DFT results

[LDA] L10 PtFe [P4/mmm]: density of states within about 0.4 eV of the Fermi level = 1.329 states/eV per atom, largest spin moment on one atom = 2.756 μB [experiment: ordered moment 2.8 μB (for Fe, by neutron diffraction, on a bulk sample)]
[PBE] NbW2MoSe8 [Pmm2], +1.5% biaxial strain in the (010) plane, other dimensions held (remark: doubtful: the average over energy may be far from the value at the Fermi level itself, and can even change the other way): density of states within about 0.4 eV of the Fermi level = 0.252 states/eV per atom
[optB88-vdW] HfZr3Si8 [Amm2], on the lattice of HfTi3Si8: density of states within about 0.4 eV of the Fermi level = 0.215 states/eV per atom
[PBEsol] HfMo5CN5 [P3m1], -2.25% biaxial strain in the (0001) plane: density of states within about 0.4 eV of the Fermi level = 0.398 states/eV per atom